According to r2SCAN shifted to the HSE06 gap+SOC, Pb2YSbO6 (space group Fm-3m, No. 225) has a refractive index at long wavelengths of 2.35, an electronic permittivity of 5.51, a refractive index at 589 nm of 2.47, a Abbe number of 14, an onset of direct absorption at 1 per μm of 3.25 eV and a calculated onset above band gap of 0.01 eV.

At the r2SCAN+U level, Li3CoCr3O8 (space group R-3m, No. 166) shows a distance to the next valence band of its spin of 0.07 eV.

At the r2SCAN+U level, SrMn3(P2O7)2 (space group P21/c) shows a mean Bader basin volume (Sr) of 17.5 Å³, a mean Bader basin volume (Mn) of 10.1 Å³, a mean Bader basin volume (P) of 2.8 Å³ and a mean Bader basin volume (O) of 15.0 Å³.

At the r2SCAN meta-GGA level, Ca2Cu5Zn12 (space group R-3m, No. 166) shows a plasma frequency of 4.65 eV, a rms Fermi velocity of 6.33 ×10⁵ m/s, a resistivity times mean free path of 15.7 ×10⁻¹⁶ Ω m², a lowest plasma frequency of 4.64 eV, a highest plasma frequency of 4.66 eV and a resistivity times mean free path along best axis of 15.3 ×10⁻¹⁶ Ω m².

At the r2SCAN meta-GGA level, Y5Rh2Te (space group I4/mcm, No. 140) shows an interband ε2 (3 eV) of 12 and an interband ε2 (5 eV) of 7.7.

According to r2SCAN meta-GGA, MgGa2Al3 (space group C2/m, No. 12) has a plasma frequency of 8.35 eV, a rms Fermi velocity of 11.3 ×10⁵ m/s, a resistivity times mean free path of 8.63 ×10⁻¹⁶ Ω m², a lowest plasma frequency of 7.89 eV, a highest plasma frequency of 8.85 eV and a resistivity times mean free path along best axis of 7.82 ×10⁻¹⁶ Ω m².

According to r2SCAN+rVV10, Y5Sb3 (space group Pnma, No. 62) has a formation energy of -1.10 eV per atom. Measurements on Y5Sb3 (P63/mcm) find a formation enthalpy of -888.4 kJ/mol (powder, high-temperature direct synthesis calorimetry).

According to r2SCAN meta-GGA, TaV2Mn3 (space group P4/mmm, No. 123) has a unscreened plasma energy of free electrons of 2.58 eV, a least unscreened plasma energy over polarisations of 1.30 eV, a lowest plasmon of 9.54 eV, a sunlight absorbed by an opaque piece of 42 %, a daylight through a 10 nm film of 17 % and a width of hyperbolic range of 0.00 eV.

According to r2SCAN+rVV10, C6H16Cl2N2 (space group P21/c, No. 14) has a hole mass (at 9° from c) of 1.7 m_e, a hole mass (at 9° from the normal to the bc plane) of 7.7 m_e and a hole mass (along b) of 11 m_e.

According to r2SCAN meta-GGA, tribarium tungstate (space group P21/c, No. 14) has an elastic constant (C46) of 11.5 GPa.

At the r2SCAN+U+rVV10 level, C12H16I3KMnO15 (space group P1) shows a mean spins with what they induce (Mn) of 5 μB.

According to r2SCAN meta-GGA, BaMg2Au2Ga2 (space group R-3m, No. 166) has an electrons per atom (filled shells, Ba 5p) of 6.0, a band centre from the Fermi level (filled shells, Ba 5p) of -13.90 eV, an electrons per atom (filled shells, Au 5d) of 9.7, a band centre from the Fermi level (filled shells, Au 5d) of -5.18 eV, an electrons per atom (filled shells, Ga 4s) of 1.6 and a band centre from the Fermi level (filled shells, Ga 4s) of -6.22 eV.

According to r2SCAN+rVV10, KTlSn2Br6 (space group R3, No. 146) has a hole mass (in the ab plane) of 0.85 m_e and a hole mass (along c) of 1.4 m_e.

According to r2SCAN meta-GGA, V10Co (space group C2/m, No. 12) has a volume of 12.9 Å³ per atom.

According to r2SCAN meta-GGA, Mg5Ni6Si (space group Immm, No. 71) has an absorption of a small sphere in water (400 to 700 nm) of 23 μm²/μm³ and an absorption of a small sphere in water (700 to 1350 nm) of 6.6 μm²/μm³.

According to r2SCAN meta-GGA, Li6Be3(BO3)4 (space group P-1, No. 2) has a hole mass (at 29° from [101]) of 4.7 m_e and a hole mass (at 17° from [10−1]) of 5.8 m_e.

At the r2SCAN+rVV10 level, Na3NdPm2Te6 (space group C2/m, No. 12) shows an electron density of states mass of 1.1 m_e, an effective density of conduction states at 300 K of 3e+19 per cm³, a distance to the next conduction band of 0.29 eV, a hole mass of 0.61 m_e, a hole density of states mass of 1.1 m_e and an effective density of valence states at 300 K of 3e+19 per cm³.

According to r2SCAN meta-GGA, V4Ge2CN (space group P-3m1, No. 164) has a nearest neighbours (V–N) of 2.02 Å, a nearest neighbours (V–C) of 2.03 Å and a nearest neighbours (V–Ge) of 2.63 Å.

At the r2SCAN+rVV10 level, Tl4CeTe4 (space group C2/m) shows a nearest neighbours (Ce–Te) of 3.05 Å and a nearest neighbours (Tl–Te) of 3.17 Å.

According to r2SCAN meta-GGA, Mn2TaAl (space group P4/mmm, No. 123) has a log moment slope with log volume of 1.42 and a hydrostatic bulk modulus of 135 GPa.

According to r2SCAN+U shifted to the HSE06 gap, KBa2Cr2F11 (space group I4/mmm) has an onset of direct absorption at 1 per μm of 6.87 eV, a calculated onset above band gap of 1.00 eV, an onset of direct absorption at 10 per μm of 6.91 eV, a direct absorption at 589 nm of 0.00 per μm and an efficiency of an ideal solar cell 0.5 μm thick by direct absorption of 0.0 %.

According to r2SCAN meta-GGA, Mo2Be3B2 (space group C2/m, No. 12) has a unscreened plasma energy of free electrons of 3.92 eV, a least unscreened plasma energy over polarisations of 3.35 eV, a lowest plasmon of 22.60 eV, a sunlight absorbed by an opaque piece of 46 %, a daylight through a 10 nm film of 24 % and a width of hyperbolic range of 0.00 eV.

At the r2SCAN+rVV10 level, C10H10ClNO (space group P21, No. 4) shows an electrons per atom (filled shells, N 2p) of 2.8, a band centre from the valence band top (filled shells, N 2p) of -6.42 eV, an electrons per atom (filled shells, Cl 3p) of 5.7 and a band centre from the valence band top (filled shells, Cl 3p) of -0.95 eV.

At the r2SCAN+rVV10 level, Li2Tl2Se3S (space group C2, No. 5) shows an electron effective mass of 0.25 electron masses.

At the r2SCAN+rVV10 level, BaPdSb2 (space group Cmcm, No. 63) shows a field gradient Vzz (Ba) of 1.16 ×10²¹ V/m², a field gradient's asymmetry (Ba) of 0.09, a quadrupole coupling size (Ba) of 6.62 MHz and a highest NQR line (Ba) of 3.31 MHz.

According to r2SCAN meta-GGA, Sc6Rh2Al (space group Immm, No. 71) has a nearest neighbours (Sc–Rh) of 2.54 Å and a nearest neighbours (Sc–Al) of 2.90 Å.

At the r2SCAN shifted to the HSE06 gap level, HgHfGeO5 (space group C2/c, No. 15) shows a refractive index at 589 nm (at 23° from a) of 1.91, a refractive index at 589 nm (at 50° from c) of 1.94 and a refractive index at 589 nm (along b) of 2.08.

According to r2SCAN+U, Li2VP2O7 (space group P-1, No. 2) has an electron effective mass of 0.57 electron masses.

According to r2SCAN+rVV10, PtTe5 (space group C2/m, No. 12) has a mean Bader charge (Pt) of -0.41 e and a mean Bader charge (Te) of 0.08 e.

According to r2SCAN+U+rVV10, CsKFe2Cl8 (space group C2/m, No. 12) has an electrons per atom (filled shells, Cs 5p) of 6.0, a band centre from the valence band top (filled shells, Cs 5p) of -5.94 eV, an electrons per atom (filled shells, K 3p) of 6.0, a band centre from the valence band top (filled shells, K 3p) of -11.35 eV, an electrons per atom (filled shells, Fe 3d) of 5.8 and a band centre from the valence band top (filled shells, Fe 3d) of -5.14 eV.

According to HSE06 hybrid DFT, CsRbCu2ZrSe4 (space group P2, No. 3) has a calculated band gap of 2.64 eV.

According to r2SCAN meta-GGA, C14 CaAl2 has a states at the Fermi level of 0.44 per eV per atom.